DFT results

We ran DFT (r2SCAN) on BaSrPdAu in Amm2 and found that its principal EFG component Vzz at the Au site is 21.5 ×10²¹ V/m², its quadrupole asymmetry parameter for gold is 0.26, its abs(CQ) for Au is 285 MHz and its highest-frequency Au NQR line is 144 MHz.
We ran DFT (r2SCAN) on the 193Ir Mössbauer resonance in V6Mo5Ir in Immm and found that its electric quadrupole splitting at the iridium nucleus is 0.15 mm/s, its principal EFG component Vzz at the Ir site is 0.96 ×10²¹ V/m² and its quadrupole asymmetry parameter for iridium is 0.40.
We ran DFT (r2SCAN) on the 197Au Mössbauer resonance in ZrAuSn2 in P4/mmm and found that its electric quadrupole splitting at the gold nucleus is 1.47 mm/s, its principal EFG component Vzz at the Au site is 13.8 ×10²¹ V/m² and its quadrupole asymmetry parameter for gold is 0.00.
When Fe2Ir in Cmcm is calculated with DFT (r2SCAN), the principal EFG component Vzz at the Ir site is 1.58 ×10²¹ V/m², the quadrupole asymmetry parameter for iridium is 0.45, the abs(CQ) for Ir is 31.2 MHz and the highest-frequency Ir NQR line is 16.1 MHz.
When Mg2FeRuGe2 in Ibam is calculated with r2SCAN + SOC, the MAE per unit volume is 0.022 MJ/m³ and the magnetocrystalline anisotropy energy is 0.014 meV per magnetic atom.
We ran DFT (r2SCAN) on Ca5Ag2Au in I4/mcm and found that its principal EFG component Vzz at the Au site is -9.76 ×10²¹ V/m², its quadrupole asymmetry parameter for gold is 0.00, its abs(CQ) for Au is 129 MHz and its highest-frequency Au NQR line is 64.6 MHz.
We ran HSE06 + SOC on electrons as charge carriers in Pb3SnTe4 in Pm-3m and found that its thermoelectric power at room temperature and a carrier density of 1e+18 cm⁻³ is -3 uV/K, its thermoelectric power at room temperature and a carrier density of 1e+19 cm⁻³ is -62 uV/K and its thermoelectric power at room temperature and a carrier density of 1e+20 cm⁻³ is -46 uV/K.
We ran HSE06 + SOC on gamma-germanium selenide and found that its Seebeck coefficient Sc of the undoped material at 900 K is 30 uV/K.
We ran r2SCAN+rVV10 on ZnSnSbP in Cc and found that its one-dimensional r.m.s. amplitude of vibration of zinc atoms at 298 K is 0.111 Å, its one-dimensional r.m.s. amplitude of vibration of tin atoms at 298 K is 0.098 Å, its one-dimensional r.m.s. amplitude of vibration of antimony atoms at 298 K is 0.099 Å and its one-dimensional r.m.s. amplitude of vibration of phosphorus atoms at 298 K is 0.095 Å.
We ran r2SCAN + SOC on Hf6Co5Ir in Immm and found that its MAE per unit volume is 0.82 MJ/m³, its magnetocrystalline anisotropy energy is 0.20 meV per magnetic atom, its anisotropy field Ba is 6.0 T and its κ (magnetic hardness) is 2.94.
When F-43m cadmium sulfide (110) covered by P6_3/mmc copper(II) sulfide (0001) is calculated with r2SCAN+rVV10 with HSE06 band edges (remark: this method failed a lab check: a barrier's change between two metals on one substrate), the n-type Schottky barrier height is 0.82 eV and the p-type Schottky barrier height is 1.29 eV.
When electrons in TaNiTe5 in Cmcm is calculated with r2SCAN + SOC (remark: The undoped crystal's own electrons and holes change the coefficient by 10 μV/K or more up to 10²⁰ per cm³ at 300 K, up to 10²⁰ at 600 K and up to 10²¹ at 900 K, and the second set's often at heavier doping and lower temperature too. Those values hang on the overlap, and on giving electrons and holes the same relaxation time. r2SCAN can close a real gap. HSE06 gives these bands no gap), the thermoelectric power at 600 K and a carrier density of 1e+18 cm⁻³ is -4 uV/K, the thermoelectric power at 600 K and a carrier density of 1e+19 cm⁻³ is -4 uV/K and the thermoelectric power at 600 K and a carrier density of 1e+20 cm⁻³ is -3 uV/K.
When H in an interstitial position (H_i) in Ba2TiSnO6 in Fm-3m (at the allowed chemical potentials that minimize its formation energy) is calculated with r2SCAN with HSE06 band edges (remark: further charges may be stable), the defect formation energy with EF halfway between the VBM and CBM is 0.79 eV.
We ran r2SCAN+U on NiMnP2O7 in C2 (at 300 K) and found that its lattice contribution to the b-axis thermal conductivity is 1.7 W/(m K) and its lattice part of the thermal conductivity along c is 1.9 W/(m K).
When Fe(SeO4)F in C2/c is calculated with r2SCAN+U, the one-dimensional r.m.s. amplitude of vibration of iron atoms at 298 K is 0.081 Å, the one-dimensional r.m.s. amplitude of vibration of selenium atoms at 298 K is 0.077 Å, the one-dimensional r.m.s. amplitude of vibration of oxygen atoms at 298 K is 0.112 Å and the one-dimensional r.m.s. amplitude of vibration of fluorine atoms at 298 K is 0.114 Å.
We ran r2SCAN+rVV10 shifted to the HSE06 gap on CsAuBr2Cl in I4/mmm and found that its refractive index at 589 nm is 1.50.
When ZrCoGe in P4/nmm is calculated with DFT (r2SCAN), the magnetic ordering (Curie) temperature is 193 K, the spin wave stiffness parameter Dsw is 710 meV Å² and the exchange stiffness coefficient is 5.3 pJ/m.
When a Sc interstitial (Sc_i) in Sc6WO12 in R-3 (at the allowed chemical potentials that minimize its formation energy) is calculated with r2SCAN with HSE06 band edges (remark: further charges may be stable), the defect formation energy with EF halfway between the VBM and CBM is 0.39 eV.
We ran DFT (r2SCAN) on the 119Sn Mössbauer resonance in Ba5Pd2Sn in I4/mcm and found that its isomer shift (IS) at the Sn site relative to CaSnO3 or SnO2 is 1.93 mm/s, its electric quadrupole splitting at the tin nucleus is 0.06 mm/s, its principal EFG component Vzz at the Sn site is -0.74 ×10²¹ V/m² and its quadrupole asymmetry parameter for tin is 0.00.
We ran DFT (r2SCAN) on UMn2Si2 in I4/mmm and found that its real permittivity ε′ at 633 nm is 1.3 and its optical dielectric constant (imaginary part, 633 nm) is 20.
Measurements on BiSbTeSe2 (alloy, R-3m) find a band gap of 0.16 eV (300 K, onset of infrared transmittance). When BiSbTeSe2 in R3m is calculated with PBE0, the calculated min. direct gap is 1.54 eV.
We ran HSE06 + SOC on the In0.25Al0.4375Ga0.3125N/gallium nitride heterojunction, strained to GaN (0001) and found that its CBO (GaN relative to In0.25Al0.4375Ga0.3125N) is 0.264 eV and its calculated band gap of In0.25Al0.4375Ga0.3125N is 3.058 eV.
When BaU2S5 in I4/mcm is calculated with DFT (r2SCAN), the saturation magnetisation μ_0M_s is 0.24 T.
We ran DFT (r2SCAN) on BaGaIrO6 in P312 and found that its principal EFG component Vzz at the Ir site is -25.2 ×10²¹ V/m², its quadrupole asymmetry parameter for iridium is 0.18, its abs(CQ) for Ir is 497 MHz and its highest-frequency Ir NQR line is 250 MHz.
We ran DFT (r2SCAN) on amorphous iron-phosphorus (77 at.% Fe and 23 at.% P) (remark: a learned potential made the glass) and found that its E is 134.869 GPa.
When Sc5MnCu4 in P4/mmm is calculated with r2SCAN + SOC, the local orbital moment on Mn for spin quantisation along the a axis is 0.007 μB and the orbital contribution to the Mn magnetic moment with spins oriented along the c axis is 0.009 μB.
We ran DFT (r2SCAN) on YIr2B2 in Fddd and found that its principal EFG component Vzz at the Ir site is 24.4 ×10²¹ V/m², its quadrupole asymmetry parameter for iridium is 0.01, its abs(CQ) for Ir is 482 MHz and its highest-frequency Ir NQR line is 241 MHz.
We ran r2SCAN+rVV10 on 1L-SnS2 on a 1T-TaSe2 electrode and found that its vacuum level with the sheet relative to that without it is 0.213 eV.
We ran DFT (r2SCAN) on the 193Ir Mössbauer spectrum of Rh2IrPt in Pmmm and found that its electric quadrupole splitting at the iridium nucleus is -0.11 mm/s, its principal EFG component Vzz at the Ir site is -0.62 ×10²¹ V/m² and its quadrupole asymmetry parameter for iridium is 0.90.
We ran DFT (r2SCAN) on SrSO4 in P21/c (at 300 K) and found that its four-phonon scattering as a percentage of all scattering of heat-carrying phonons is 10 and its percentage of lattice thermal conductivity from wave-like tunnelling is 17.
We ran hybrid DFT (HSE06) on Li on Be's site in MgBeSn2As4 in I-4 and found that its acceptor ionization energy (0/1-) is 0.04 eV and its Ec − ε(0/1-) is 1.23 eV.
When the Fm-3m germanium telluride (110)/I-42d zinc germanium arsenide (101) interface is calculated with r2SCAN+rVV10, the interfacial dipole shift is -0.18 eV.